DFT results

RaBa₃N [No. 51], spin-paired calculation
functional: r²SCAN
formation enthalpy: -0.31 eV per atom

TeO₂ (tellurium(IV) oxide) [No. 19]
functional: r2SCAN+rVV10
low-frequency dielectric constant: 15.7
measured: TeO2 (P41212): static permittivity = 23.44 (single crystal)

LiBi₂ [No. 123], temperature: 300
functional: PET-OMAD, anharmonic (SCPH) (on a structure that the potential relaxed and DFT didn't)
lowest static phonon frequency in the supercell at room temperature (SCPH, machine-learned potential): 7 1/cm
static ω of the softest cell-doubling phonon (T = 300 K, SCPH, ML potential): 7 1/cm
anharmonicity measure σ^A at room temperature (SCPH, MLIP): 0.41
MLIP-based SCPH lattice vibrational free energy at room temperature: -66.9 meV per atom

CaBeGa [No. 187]
functional: GGA-PBEsol
volume: 18.7 Å3/atom

ZnHfF₆ [No. 12]
functional: r²SCAN
ion-clamped dielectric constant: 2.14
lowest optical phonon frequency at Γ: -24 1/cm
wavenumber of the highest vibrational mode at the Brillouin zone center with TO–LO splitting: 663 1/cm

NaY3SiS7 [P63]
functional: an independent-particle absorption spectrum (r2SCAN, shifted to HSE06's gap)
birefringence (λ = 589 nm): 0.022
index of refraction at 589 nm: 2.59
calculated absorption onset relative to the band gap: 0.44 eV

LiAuSn [No. 216]
functional: r²SCAN
formation enthalpy: -0.41 eV per atom

RbCaLu(CN2)F4 [Pnma]
functional: HSE06, on the structure from r2SCAN
ion-clamped dielectric constant from the HSE06 hybrid functional: 2.36

Rb₂MgBr₄ [No. 139]
functional: r2SCAN+rVV10
volume: 33.4 Å3/atom

Mg₅GeSb₂ [No. 166]
functional: r2SCAN+rVV10
magnetic moment: 0.00 Bohr magnetons per atom

CuHgSCl [P2/m]
functional: r2SCAN+D4
formation enthalpy: -0.50 eV per atom

LiZr5Te4 [I-4]
functional: r2SCAN+rVV10
density: 6.98 g/cm3
decomposition energy ΔEd (compound minus competing phases): 19 meV per atom
cohesion energy: 5.09 eV per atom
total density of states (TDOS) at EF: 0.35 per eV per atom

NaSrP [No. 189]
functional: r2SCAN+rVV10
low-frequency dielectric constant: 15.3

Ge₃SeS₂ [No. 156]
functional: r²SCAN
volume: 22.3 Å3/atom

ScOBr (scandium oxide bromide) [No. 59]
functional: r²SCAN
smallest principal value of the conduction-band effective mass tensor: 0.81 m_0
conduction-band density of states effective mass: 3.35 m_0
splitting between the lowest and next conduction bands at the conduction band minimum: 0.40 eV
minimum energy separation to the next conduction band for states near the CBM: 0.33 eV
effective hole mass mh* along the direction of smallest mass: 0.72 m_0
hole DOS mass: 5.28 m_0

Ba2PtGa [R3m]
functional: GGA-PBEsol
magnetic moment: 0.00 Bohr magnetons per atom

SrRhAl₄Si₂ [No. 123]
functional: r²SCAN
formation enthalpy: -0.58 eV per atom

NaCo(CO3)2 [R-3c]
functional: HSE
calculated band-gap energy: 4.24 eV

Y3CuGeO7 [P63]
functional: r²SCAN
volume: 12.2 Å3/atom

KAu₃S₂ [No. 164]
functional: r²SCAN
ion-clamped dielectric constant: 5.73
lowest optical phonon frequency: 43 1/cm
wavenumber of the highest vibrational mode at the Brillouin zone center with TO–LO splitting: 339 1/cm
K vibrational wavenumber (in phase with its own images): 55 1/cm

MoSe2S2 [R-3]
functional: r²SCAN
total solar absorptance of a smooth, flat surface: 68 %
luminous transmittance in daylight (200 nm film): 0.0 %
median-to-maximum ratio of the plasma frequencies along the three principal axes: 1
reflectivity R(λ = 555 nm): 31 %
plasmonic FOM (−Re ε/Im ε) at 555 nm: 0.00
reflectance difference between polarizations at 555 nm: 17 points

Sc₃Al₃Ge₂Si [No. 189]
functional: PBEsol with the coupling to phonons
Sommerfeld constant γ: 10.39 mJ/(mol K²)

WO2Cl2 [Fmm2]
functional: r2SCAN+rVV10
calculated minimum direct band gap: 2.80 eV
measured: WO2Cl2 (Cc): band gap = 2.8 eV (UV-vis diffuse reflectance)

Fe2P-type barium dichloride
functional: r2SCAN+rVV10
largest squared coupling factor of the longitudinal thickness mode: 3.1 %
maximum longitudinal piezoelectric coefficient d33: 12.8 pC/N
maximum longitudinal piezoelectric stress coefficient: 0.40 C/m2
g33,max: 143.1 mV m/N
hydrostatic piezoelectric coefficient dh: 0.0 pC/N
largest shear component of the piezoelectric tensor dij: 25.5 pC/N

tetragonal lead titanium oxide [No. 99]
functional: r2SCAN+rVV10, averaged at 300 K
direction-averaged hole mass: 0.52 m_0

KSeO₂F (potassium fluoroselenite) [No. 7]
functional: r²SCAN
density: 3.21 g/cm3
decomposition energy ΔEd (compound minus competing phases): 25 meV per atom
cohesion energy: 3.62 eV per atom

NaBiSe₂ [No. 166]
functional: r²SCAN
volume: 26.9 Å3/atom

BaNbS3 [P63/mmc]
functional: r2SCAN+rVV10
density: 4.66 g/cm3
decomposition energy ΔEd (compound minus competing phases): -3 meV per atom
cohesion energy: 5.41 eV per atom
total density of states (TDOS) at EF: 0.26 per eV per atom

monoclinic LaBiOS₂
functional: r2SCAN+rVV10
density: 6.22 g/cm3
decomposition energy ΔEd (compound minus competing phases): -6 meV per atom
cohesion energy: 5.14 eV per atom

cubic dizirconium carbide
functional: r²SCAN
width of the photon-energy range with indefinite permittivity: 0.00 eV
chroma in the L*a*b* color space: 18
lightness L*: 76
CIELAB a*: 2
b* (yellowness/blueness): 18
lowest of the three principal plasma energies: 2.89 eV

NaLi₂As [No. 119]
functional: r²SCAN
volume: 16.7 Å3/atom

CaMg₂As₂ [No. 164]
functional: r²SCAN
conduction-band effective mass: 0.41 m_0